Simulation summary

marcasite FeTe2 (Pnnm), (010) surface, 12.5 Å film | r²SCAN (remark: doubtful: it includes the strain energy of another functional's geometry) | surface energy γ 1.0 J m-2
SrCuOS (No. 6), Se incorporated on the S sublattice (SeS) (next to 1 Cu), substitution level 1/8 | r²SCAN (remark: doubtful) | DOS near EF (about ±0.4 eV) 0.313 states/eV per atom
NiB (No. 63), (100)-oriented surface, 7.2 Å thick film | PBE (remark: doubtful: it includes the strain energy of another functional's geometry) | surface energy γ 2.2 J m-2
willemite-II Si₃N₄, neutral interstitial N (Nᵢ), 28-atom simulation cell | LDA | theoretical largest energy gap near the Fermi level 2.064 eV | theoretical highest occupied to lowest unoccupied eigenvalue gap 0.000 eV; vs expt.: undoped Si3N4 (amorphous): band gap = 5.0 eV (298 K)
Nb (No. 229), (001)-oriented surface, 14.7 Å thick film | WC | DOS near EF (about ±0.2 eV) 1.168 states/eV per atom
ordered GeSe₀.₅Te₀.₅ (No. 8), (010)-oriented surface, 8.1 Å thick film | HSE06 | theoretical minimum direct band gap 1.445 eV
Sn3SeTe2 (P-3m1), Br substituting for Se, 1 in 4 | PBE | theoretical highest occupied to lowest unoccupied eigenvalue gap 0.000 eV
ordered Sc₀.₅In₀.₅N (No. 166) | PBE | lattice parameter along the a axis 3.272 angstrom | cell parameter along the c axis 31.79 angstrom
SiGe₅C₆ (No. 157) | PBEsol | Vickers hardness (empirical model) 24.00 GPa | longitudinal wave velocity of the polycrystalline aggregate 8.552 km/s | S-wave velocity of the polycrystalline material 5.363 km/s | θD from elastic constants 776.7 K
LaY₄N₅ (No. 166), (112̄0)-oriented surface, 3.5 Å thick film | HSE06+D3(BJ)-ATM | theoretical energy gap 1.4 eV
AsP, neutral P vacancy (site 2 of 3) in a sheet, 36-atom cell | PBE | theoretical largest energy gap near the Fermi level 0.550 eV | theoretical highest occupied to lowest unoccupied eigenvalue gap 0.000 eV
half-Heusler LiZnP | r²SCAN | average volume per atom 15 Å³/atom; vs expt.: volume = 16.08 Å³/atom (diffraction)
ordered Ga₀.₅Al₀.₅As (No. 156), (112̄0)-oriented surface, 10.0 Å thick film | HSE06 | electron affinity 3.8 eV
ordered Sc₀.₇₅In₀.₂₅N (No. 65), neutral Sc monovacancy (VSc) (site 2 of 2), vs. pure elements, 32 atoms/cell | LDA (remark: doubtful: it includes the strain energy of another functional's geometry) | ΔEf 10.1 eV
Fe₅Co₂ (No. 12), (110)-oriented surface, 11.5 Å thick film | PBEsol | work function φ 4.6 eV
ordered FeSn₀.₅Ge₀.₅ (No. 187) | LAK | DOS near EF (about ±0.4 eV) 0.445 states/eV per atom | spin polarization near EF -6.13 % | largest atomic spin magnetic moment 2.577 Bohr magnetons